Within r²SCAN+rVV10, ordered Rb0.5K0.5ClF in Cmcm is found to have a calculated band gap of 3.3 eV.
Within DFT-LDA, As2S2Te in R3m is found to have a mean electron effective mass of 0.12 electron masses.
TlGaCl2F4 in C2/m was studied in GGA-PBEsol, where its mean electron effective mass equals 0.64 electron masses.
Within DFT-LDA, Ga2SSe2 in Imm2 (-1% biaxial strain in the (001) plane) is found to have a volume of 22 Å³ per atom.
Within HSE06 hybrid DFT, Ta3S in Pm-3n is found to have a calculated band gap of 0.0 eV.
Within r²SCAN+SOC, AuZnIn2 in P6_3/mmc is found to have a calculated band gap of 0.0 eV.
In experiments on CaV2O4 (antiferromagnetic low-temperature phase, P21/c), the ordered moment is 1.06 μB (for V, neutron powder diffraction). Within r²SCAN+rVV10, CaV2O4 in Fd-3m is found to have a largest spin moment on one atom of 1.660 μB.
Within HSE06 hybrid DFT, ordered Ga0.5Al0.5O in R-3m (uniaxial strain ε = +1.2% along [1-100]) (remark: doubtful) is found to have a calculated band gap of 0.7 eV.
K5AuAs2 in R-3m was studied in HSE06 hybrid DFT, where its calculated smallest direct gap equals 1.524 eV.
Ca2NiPtIn4 in Amm2 was studied in r2SCAN meta-GGA (remark: without LO-TO splitting), where its highest zone-center phonon frequency equals 195 cm⁻¹.
TiNb5 in C2/m was studied in PET-OMat-S (machine-learned potential), where its shear modulus (Hill average) equals 19.54 GPa, its Young's modulus (Hill average) equals 56.26 GPa, its Poisson's ratio (Hill average) equals 0.440, its longitudinal speed of sound in a polycrystal equals 4.810 km/s, its transverse speed of sound in a polycrystal equals 1.580 km/s and its elastic Debye temperature equals 203.8 K.
Zn3AsCl2I in Pm was studied in GGA-PBEsol, where its volume equals 27 Å³ per atom.
HfCuNiAl in P6_3mc was studied in MACE-MPA-0 (machine-learned potential), where its elastic constant C44 equals 64.58 GPa, its Poisson's ratio (Hill average) equals 0.290, its longitudinal speed of sound in a polycrystal equals 5.089 km/s, its transverse speed of sound in a polycrystal equals 2.765 km/s and its elastic Debye temperature equals 373.2 K.
Within HSE06 hybrid DFT, K2InCoO4 in Cm is found to have a net magnetic moment of 0.0 μB per atom.
LaCuO2 in P6_3/mmc (+1% isotropic strain within the (0001) plane) was studied in HSE06+BSE (remark: doubtful), where its binding energy of the lowest direct exciton equals 0.721 eV, its energy of the lowest bright exciton equals 3.331 eV and its refractive index at 589 nm with excitons equals 2.279.
ordered Mg0.8Hg0.2Se0.2Te0.8 in Imm2 was studied in vdW-DF-cx, where its formation energy equals -0.8 eV per atom.
Within GGA-PBEsol, ordered In0.5Al0.5GaSe3 in Cm is found to have a hole mass (harmonic mean over directions) of 0.809 m_e, a shear modulus (Hill average) of 25.12 GPa, a Young's modulus (Hill average) of 65.59 GPa, a Poisson's ratio (Hill average) of 0.305 and a longitudinal speed of sound in a polycrystal of 4.079 km/s.
Experiment gives AlPO4 (berlinite) a refractive index of 1.529 (at 589 nm, single tabulated index). Within HSE06+BSE, beta-cristobalite aluminium phosphate is found to have a binding energy of the lowest direct exciton of 1.558 eV and a refractive index at 589 nm with excitons of 1.501.
Within r2SCAN meta-GGA, MgS in P42/mnm (+1% biaxial strain in the (110) plane) is found to have an energy relative to the unstrained cell of 1.405 meV/atom and a mean in-plane stress, positive in tension of 0.982 GPa.
Within HSE06 hybrid DFT, Sr2HfSe4 in Pbam is found to have a calculated band gap of 1.9 eV.
LaHf2CoIr in Cmcm was studied in r2SCAN meta-GGA, where its density of states within about 0.2 eV of the Fermi level equals 0.790 states/eV per atom.
BeAu2SiTe4 in I-4 was studied in GGA-PBEsol, where its bulk modulus equals 61 GPa.
SrMgIn3 in I-4m2 was studied in BEEF-vdW, where its density of states within about 0.2 eV of the Fermi level equals 0.283 states/eV per atom.
Within PET-OMAD-S (machine-learned potential), CaAg3Si2 in Cmmm is found to have a bulk modulus of 86 GPa.
ordered PbHf0.5Zr0.5O3 in R3 was studied in r2SCAN meta-GGA, where its static dielectric constant equals 15.
AuAlSSe in I212121 was studied in r2SCAN meta-GGA, where its formation energy equals -0.6 eV per atom.
PdCu4As in F-43m was studied in GGA-PBEsol, where its lowest optical phonon at the zone centre (negative if imaginary) equals -59.42 cm⁻¹.
Within r²SCAN0+SOC, InGaAl4N3P3 in Cm (-3% uniaxial strain along [100]) is found to have a calculated smallest direct gap of 2.382 eV, an energy relative to the unstrained cell of 8.065 meV/atom and a uniaxial stress, positive in tension of -5.455 GPa.
NbPt2Se3Te3 in P3m1 was studied in PET-OMat-S (machine-learned potential) (remark: doubtful: it includes the strain energy of another functional's geometry), where its formation energy equals -0.4 eV per atom.
Ga5NP4 in R3m was studied in HSE06 hybrid DFT, where its calculated band gap equals 0.3 eV.
Within SevenNet-0+D3(BJ) (machine-learned potential), CdHgS2 in I-42d (+0.5% biaxial strain in the (100) plane) is found to have a volume of 26 Å³ per atom.
Ga2S2Te in Cc (uniaxial strain ε = +1.5% along [100]) was studied in PET-MAD-S 1.6 (machine-learned potential) (remark: without LO-TO splitting), where its highest zone-center phonon frequency equals 381 cm⁻¹.